[Boltzmann equation in r2SCAN] MnGeO4 (Pmmm, orthorhombic) (remark: without scattering by spins): ratio of maximum to minimum directional lattice thermal conductivity at 300 K from the Boltzmann transport equation with the r2SCAN functional = 1.86, r2SCAN BTE phonon thermal conductivity κph in the direction of poorest heat conduction at 300 K = 32.62 W/(m·K), orientation-averaged phonon thermal conductivity at 300 K from r²SCAN Boltzmann transport calculations = 42.13 W/(m·K), average lattice thermal conductivity at 300 K for a grain size of 20 nm (r2SCAN) = 12.4 W/(m·K)
[Boltzmann equation in r2SCAN+rVV10] TiRu2Ge (P63/mmc, hexagonal) (remark: without scattering by electrons; metallic, and in good metals electrons carry most of the heat; the lattice part leaves out scattering by electrons, so may be too high): ratio of maximum to minimum directional lattice thermal conductivity at 300 K from the Boltzmann transport equation with the r2SCAN functional = 1.24, r2SCAN BTE phonon thermal conductivity κph in the direction of poorest heat conduction at 300 K = 2.83 W/(m·K), isotropically averaged lattice contribution to the thermal conductivity at 300 K (vdW-corrected r2SCAN) = 3.1 W/(m·K) [observed: TiRu2Ge (Fm-3m): thermal conductivity = 11.2 W/(m K) (polycrystal, 300 K, less the electrons' part, PPMS thermal transport)]
[Boltzmann equation in r2SCAN+rVV10] ZnAg2GeTe4 (I-42m, tetragonal) (remark: without scattering by electrons): ratio of maximum to minimum directional lattice thermal conductivity at 300 K from the Boltzmann transport equation with the r2SCAN functional = 1.50, r2SCAN BTE phonon thermal conductivity κph in the direction of poorest heat conduction at 300 K = 1.04 W/(m·K), orientation-averaged phonon thermal conductivity at 300 K from r²SCAN Boltzmann transport calculations = 1.38 W/(m·K)
[Boltzmann equation in r2SCAN] Y3Gd5O12 (I212121, orthorhombic) (remark: without scattering by spins): ratio of maximum to minimum directional lattice thermal conductivity at 300 K from the Boltzmann transport equation with the r2SCAN functional = 1.04, r2SCAN BTE phonon thermal conductivity κph in the direction of poorest heat conduction at 300 K = 9.53 W/(m·K), orientation-averaged phonon thermal conductivity at 300 K from r²SCAN Boltzmann transport calculations = 9.76 W/(m·K), average lattice thermal conductivity at 300 K for a grain size of 20 nm (r2SCAN) = 2.5 W/(m·K)